DFT results

Calculations on SrCa2P2 in P-3m1 with DFT (PBEsol) yield an elastic stiffness coefficient c13 of 31.44 GPa, an elastic stiffness coefficient c33 of 48.99 GPa, an elastic stiffness coefficient c44 of 35.71 GPa, an isotropic Poisson ratio (VRH) of 0.269, a longitudinal acoustic velocity (polycrystalline average) of 5.230 km/s and an aggregate shear-wave velocity VS of 2.941 km/s.
Calculations on Ba3PCl3 in #221 (on the lattice of Sr3PCl3) with r2SCAN meta-GGA yield an average nearest-neighbor distance ⟨dNN⟩ of 3.014 Å and an average Ba-site bond length (6 nearest neighbors) of 3.014 Å.
With DFT (PBEsol), we obtain for Bi2CaO6 in #162 (-1% biaxial strain in the (0001) plane) a computed energy band gap of 1.3 eV.
Calculations on PtMoTi4 in #123 with r2SCAN meta-GGA yield an electronic DOS in a window of about ±0.4 eV centered on the Fermi energy of 1.189 states/eV per atom and a largest normal-mode wavenumber at the simulation cell's Brillouin-zone center of 301.2 1/cm.
Calculations on HfZrTaCu in I4/mmm with HISS yield a computed energy band gap of 0.0 eV.
Calculations on MoNa2OF5 in #107 with PET-OMat-S (machine-learned potential) (remark: without LO-TO splitting) yield a highest phonon wavenumber at q = 0 (without LO–TO splitting) of 866 1/cm.
Calculations on Zn2MgS2Te in #44 with MVS yield a direction-averaged hole mass mh (harmonic mean) of 0.616 m0.
Calculations on AgMgY4 in #123 with DFT (PBEsol) yield a bulk modulus B of 48 GPa.
Calculations on Cd3Sc3Bi3SeS2 in Cm with PET-OMat-S (machine-learned potential) yield an average volume per atom of 33 Å³ per atom.
Calculations on LaBaTe2 in #166 (+2% biaxial strain in the (0001) plane) with DFT (PBEsol) yield a lowest Γ-point phonon frequency excluding acoustic modes (imaginary reported as negative) of 85.70 1/cm.
Calculations on Ga3InAsP3 in #160 with PET-OMAD-S (machine-learned potential) yield a formation energy of -0.3 eV per atom.
With HSE06 hybrid DFT, we obtain for Nb3Co2Cu in P-3m1 an electronic DOS in a window of about ±0.2 eV centered on the Fermi energy of 0.587 states/eV per atom.
With revTPSS, we obtain for VCu2TeS3 in #8 (+0.75% biaxial strain in the (001) plane) an electronic DOS in a window of about ±0.2 eV centered on the Fermi energy of 0.550 states/eV per atom.
With MACE-MPA-0 (machine-learned potential), we obtain for PbCuSb in #198 a formation energy of 0.1 eV per atom.
Calculations on alpha-Ta2C (+2.4% shear strain between [11-20] and [1-100]) with HSE06 hybrid DFT yield a computed energy band gap of 0.0 eV. When unstrained Ta2C (P-3m1) is measured, the band gap is 0 eV (a metal, no gap).
Calculations on Ta3VMo2 in P4/mmm with r2SCAN meta-GGA yield a formation energy of -0.1 eV per atom.
Calculations on Cu2BaO4 in #88 with r²SCAN+D3(BJ) (remark: doubtful) yield a direction-averaged hole mass mh (harmonic mean) of 4.081 m0.
Calculations on Pd5Hf in #65 with r2SCAN meta-GGA yield an average volume per atom of 16 Å³ per atom.
With DFT (PBEsol), we obtain for BAl3Sb4 in #160 (at 1 GPa) an average volume per atom of 26 Å³ per atom.
Calculations on NbTiZr2Ge2 in #115 with HSE06 hybrid DFT yield an electronic DOS in a window of about ±0.4 eV centered on the Fermi energy of 0.431 states/eV per atom, a largest normal-mode wavenumber at the simulation cell's Brillouin-zone center of 335.8 1/cm and a ΔH_mix relative to ZrTiGe (P4/nmm) and ZrNbGe (P4/nmm) of -17.64 meV atom⁻¹.
Calculations on wolframite-type TaScO4 in #13 (-3% uniaxial strain along [010]) with r2SCAN meta-GGA yield a computed energy band gap of 4.6 eV.
With DFT (PBEsol), we obtain for Sc2Se3 in #15 an average volume per atom of 23 Å³ per atom.
With HSE06 hybrid DFT, we obtain for AlZn3 in R-3m (+3% biaxial strain in the (0001) plane) (remark: doubtful) an average electron speed at the Fermi level of 15.01 10⁵ m/s.
With r2SCAN meta-GGA, we obtain for PtWTaTi in #216 a density ρ of 15.65 g/cc, an average nearest-neighbor distance ⟨dNN⟩ of 2.756 Å, a cell length a of 6.366 Å and an average Pt-site bond length (8 nearest neighbors) of 2.756 Å.
With SevenNet-0 (machine-learned potential), we obtain for Zr2Zn3In in Pmm2 a Voigt–Reuss–Hill shear modulus of 23.06 GPa, a polycrystalline Young's modulus (Hill) of 63.97 GPa, an isotropic Poisson ratio (VRH) of 0.387, a longitudinal acoustic velocity (polycrystalline average) of 4.150 km/s, an aggregate shear-wave velocity VS of 1.780 km/s and a Debye temperature from elastic constants of 225.3 K.
With r2SCAN meta-GGA, we obtain for SiGe5N8 in #9 a me* of 0.30 m0.
Calculations on AlGaY2C in #123 with PET-OMat-S (machine-learned potential) yield an elastic stiffness coefficient c44 of 65.78 GPa, an isotropic Poisson ratio (VRH) of 0.197, a longitudinal acoustic velocity (polycrystalline average) of 5.998 km/s, an aggregate shear-wave velocity VS of 3.685 km/s and a Debye temperature from elastic constants of 450.5 K.
With PET-OMat-S (machine-learned potential), we obtain for L10 PdMn in #123 (-0.75% uniaxial strain along [110]) an average volume per atom of 15 Å³ per atom. In the lab, unstrained PdMn (P4/mmm) shows a volume of 14.84 Å³/atom (diffraction).
Calculations on CsRb3H4Po4 in Imm2 with DFT (PBEsol) yield a cell length a of 6.038 Å, a lattice constant b of 12.79 Å, a unit-cell edge length c of 10.37 Å, a density ρ of 5.099 g/cc and an average nearest-neighbor distance ⟨dNN⟩ of 2.374 Å.
With r2SCAN meta-GGA, we obtain for bct Si in #139 (+1.5% uniaxial strain along [001]) an E(ε) − E(0) of 2.657 meV atom⁻¹ and a uniaxial stress (+ tensile, − compressive) of 2.660 GPa.
Calculations on SnGe5C2 in #160 (-1.5% biaxial strain in the (0001) plane) with r2SCAN meta-GGA (remark: without LO-TO splitting) yield a highest phonon wavenumber at q = 0 (without LO–TO splitting) of 864 1/cm.
Calculations on ZrGeO4 in #65 with DFT (PBEsol) yield a lowest Γ-point phonon frequency excluding acoustic modes (imaginary reported as negative) of 123.7 1/cm, an average electronic part of the relative permittivity of 4.962 and an isotropically averaged refractive index n(λ → ∞) of 2.228.